MgAuB4 (space group P6/mmm) / r2SCAN / length of lattice vector a 3.080 Å / D<sub>calc</sub> 7.357 g/cm3 / mean nearest-neighbour (NN) spacing 2.033 Å
AlB2-type hafnium diboride (space group P6/mmm), under uniaxial strain of +3% in the [0001] direction, other dimensions fixed / AM05 / DOS within ~0.2 eV of E<sub>F</sub> 0.102 states/eV per atom / strain energy E<sub>s</sub> 12.99 meV/atom / σ<sub>uniaxial</sub> (tensile > 0) 13.95 GPa
TiNb4Mo (space group F-43m) / HSE06 / DOS within ~0.2 eV of E<sub>F</sub> 0.856 states/eV per atom / Hill-averaged shear modulus G<sub>H</sub> 40.99 GPa / E<sub>VRH</sub> 114.3 GPa / C11 249.1 GPa / C12 147.2 GPa / C44 35.42 GPa
yttrium sesquisulfide (space group Fddd) / r2SCAN / directionally averaged hole effective mass (harmonic mean) 0.673 m_e
MnCu<sub>7</sub> (space group I4/mmm), at the lattice parameters of MnPt<sub>7</sub> / PBEsol+DMFT / largest screened d-shell local moment in the paramagnetic phase 3.839 μ_B / largest instantaneous d-shell magnetic moment 3.917 μ_B
Hf<sub>4</sub>Fe<sub>2</sub>IrRh (space group P4/mmm) / r2SCAN (remark: doubtful: it includes the strain energy of another functional's geometry) / formation energy per atom -0.58 eV/atom
Ag12AuSb3 (space group Fmm2) / r2SCAN / mean atomic volume 18.9 Å3/atom
MgScPdNi (space group F-43m) / PET-OMat-S (machine-learned potential) / incompressibility 102 GPa
Rb2ZnCdAs2 (space group P-4m2) / PET-OMat-S (machine-learned potential) / Hill-averaged shear modulus G<sub>H</sub> 11.57 GPa / E<sub>VRH</sub> 29.18 GPa / C11 48.00 GPa / C12 15.14 GPa / C13 11.86 GPa / C33 22.84 GPa
Zn<sub>2</sub>TaN<sub>3</sub> (space group C2/m) / PBEsol / mean atomic volume 10.3 Å3/atom
MnCo3Ni2 (space group Amm2) / PET-OMat-S (machine-learned potential) / incompressibility 175 GPa
Mn5B6 (space group Cmmm), spins ferromagnetic / PBEsol+SOC (remark: doubtful: the result may owe much to the strain of another method's geometry) / net magnetic moment μ 0.79 μB per atom
Ti<sub>5</sub>Fe<sub>3</sub> (space group Cmmm) / r2SCAN / min. optical phonon freq. at Γ (imag. as negative) 141.8 cm⁻¹
AgCdPS<sub>4</sub> (space group I-4) / r2SCAN / mean atomic volume 24.5 Å3/atom
Ir<sub>7</sub>Hg (space group Fm-3m) / PBEsol / incompressibility 338 GPa
Nb<sub>6</sub>MnAl (space group Pm-3) / HSE06 / calculated energy band gap 0.00 eV
C<sub>3</sub>H<sub>9</sub>ClPb (space group P2<sub>1</sub>/m), under 4 GPa / LDA (remark: doubtful) / directionally averaged hole effective mass (harmonic mean) 1.792 m_e
La2ZnPtO6 (space group R-3) / HSE06 / calculated min. direct gap 3.512 eV
CaYCo2Al (space group Imm2) / PBEsol / min. optical phonon freq. at Γ (imag. as negative) 116.1 cm⁻¹
C<sub>9</sub>H<sub>9</sub>NO<sub>2</sub> (space group P-1), (001)-plane biaxial strain: -1.2% / HSE06+D3 / mean atomic volume 8.9 Å3/atom [observed: unstrained C9H9NO2 (P-1): volume = 9.22 Å³/atom (150 K, diffraction)]
HfFe2Pd9 (space group P4/mmm), +2% biaxial strain in the (110) plane / r2SCAN / net magnetic moment μ 0.75 μB per atom
MgBe<sub>3</sub>Ge<sub>4</sub>P<sub>8</sub> (space group C2) / HSE06 / m<sub>e</sub>* 0.61 m_e
CI<sub>3</sub>F<sub>3</sub>Sn (space group C2/m) / rVV10 / m<sub>e</sub>* 0.98 m_e
C<sub>8</sub>H<sub>6</sub>O<sub>4</sub> (space group P-1), under 1 GPa / HSE06+D3(BJ) / min. optical phonon freq. at Γ (imag. as negative) 68.94 cm⁻¹
CuNbO<sub>3</sub> (space group R-3) / RPA@r²SCAN (remark: doubtful: it includes the strain energy of another functional's geometry) / formation energy per atom -1.99 eV/atom
PtAu<sub>2</sub>Fe<sub>4</sub> (space group Cmmm) / PET-OMat-S (machine-learned potential) / formation energy per atom 0.02 eV/atom
RuNiF6 (space group R-3) / MS-PBEl / DOS within ~0.2 eV of E<sub>F</sub> 0.654 states/eV per atom / spin polarization around the Fermi energy -100 % / maximum local spin moment 1.766 μ_B
VPt<sub>7</sub> (space group Fm-3m), under 2 GPa / PBEsol (remark: doubtful) / net magnetic moment μ 0.15 μB per atom
Ge<sub>2</sub>N<sub>2</sub>O (space group Cmc2<sub>1</sub>), +0.75% uniaxial deformation along [100] / PBEsol / strain energy E<sub>s</sub> 0.269 meV/atom / σ<sub>uniaxial</sub> (tensile > 0) 1.114 GPa
Nb2GaC (space group R3m) / PET-OMAD-S (machine-learned potential) / Hill-averaged shear modulus G<sub>H</sub> 98.15 GPa / E<sub>VRH</sub> 247.2 GPa / C11 285.6 GPa / C12 92.53 GPa / C13 125.6 GPa / C33 285.2 GPa
BaSrMg<sub>2</sub>In<sub>6</sub> (space group C222), (001)-plane biaxial strain: -4.5% / PBEsol / mean atomic volume 26.3 Å3/atom
argon (space group Im-3m), under 2 GPa / DD-RSH-CAM / calculated min. direct gap 14.54 eV [observed: Ar (fcc, Fm-3m) at ambient pressure: band gap = 14.19 eV]